Computed values

Crystal; Space group; Case; Functional; Remark; Result; measured
Tl2Se; P-3m1, trigonal; treated as non-magnetic; r2SCAN; -; E_f -0.44 eV per atom; Tl2Se (phase not stated): formation enthalpy -0.325 eV/atom (298.15 K)
CrOF; Pmmn, orthorhombic; scheme: MBD-FI, parts: layers; HSE06 without dispersion (on r2SCAN+rVV10's structures); -; HSE06 exfoliation energy without dispersion correction -3.7 meV/Å^2; -
Ag32Sn7ReSe32; Cm, monoclinic; -; HSE06; -; calculated bandgap energy 0.00 eV; -
Y2O2(O2); C2/m, monoclinic; -; HSE06; -; "calculated direct gap Eg^dir 5.90 eV; calculated fundamental gap including spin–orbit effects 5.74 eV"; -
Bi2TeS2; R3m, rhombohedral; -; HSE06; -; calculated direct gap Eg^dir 1.15 eV; -
Hg2BeTe3; Cmc2_1, orthorhombic; -; a search for surface states (r2SCAN); -; surface band gap (semilocal DFT) 0.77 eV; -
Ba6SrZr(BO3)6; R-3, rhombohedral; -; HSE06; -; calculated bandgap energy 5.88 eV; -
Pr2Tb3Si4; Pnma, orthorhombic; -; r2SCAN; 4f levels left out; calculated bandgap energy 0.00 eV; -
TlSe-type InTe; -; -; HSE06; -; calculated bandgap energy 0.14 eV; band gap 0.22 eV (polycrystal, optical absorption)
B2 NiGa; Pm-3m, cubic; (110) face, treated as non-magnetic; r2SCAN; -; surface formation energy 1.22 J/m^2; -
Pd16O; I-43m, cubic; -; r2SCAN; -; E_f 0.04 eV per atom; -
CeNiZn; P-62m, hexagonal; (11-20) face; r2SCAN; -; surface formation energy 1.23 J/m^2; -
Co2TiGe; Fm-3m, cubic; -; r2SCAN; -; V/N 12.2 Å³ per atom; -
Cu2HgSiTe2Se2; C2, monoclinic; -; r2SCAN; -; V/N 25.1 Å³ per atom; -
low-pressure Mg3BN3; -; -; an optimally tuned hybrid; -; calculated bandgap energy 3.37 eV; -
C22F14; C2/m; B on C's site; r2SCAN+rVV10, against HSE06's band edges; -; "distance of the deepest charge transition level from the closer band edge 1.14 eV; dopant acceptor ionisation energy from the valence-band edge 1.78 eV"; -
MgCd2ZnSe4; I-4, tetragonal; -; r2SCAN; -; "volumetric mass density 4.94 g/cc; signed distance to the hull of all other phases (positive above) 7 meV/atom; cohesion energy 2.89 eV per atom"; -
Nb2Pt3; Immm; -; r2SCAN; -; "volumetric mass density 15.95 g/cc; signed distance to the hull of all other phases (positive above) 21 meV/atom; cohesion energy 6.68 eV per atom; DOS at EF 0.56 per eV per atom"; -
AlSiCN; P3m1; Mg on Al's site; the study of a defect (r2SCAN, against HSE06's band edges, with one trapped carrier's self-interaction removed); -; formation energy of the defect with the Fermi level at mid-gap, under growth conditions that favour it 0.27 eV; -
CaMgBi; I4/mmm; -; r2SCAN+rVV10; -; "volumetric mass density 5.43 g/cc; signed distance to the hull of all other phases (positive above) 22 meV/atom; cohesion energy 2.92 eV per atom; DOS at EF 0.19 per eV per atom"; -
CaZr(SO4)3; R3c, rhombohedral; -; HSE06; -; "calculated direct gap Eg^dir 5.93 eV; calculated fundamental gap including spin–orbit effects 5.90 eV; volumetric mass density 2.54 g/cc; signed distance to the hull of all other phases (positive above) -27 meV/atom"; -
Zn4Ti5GeO16; Cm, monoclinic; -; r2SCANh; -; V/N 10.7 Å³ per atom; -
La12Ni6Ag; Im-3, cubic; -; r2SCAN; -; "shear elastic modulus 12 GPa; elastic modulus (E) 32 GPa"; -
Tl2CdTe2; Ibam, orthorhombic; -; an optimally tuned hybrid (PBE-based); -; "short-range HFX fraction αSR (tuned) 27.8 %; mean-square spread of the Wannier orbital chosen for optimal tuning 5.92 Å²"; -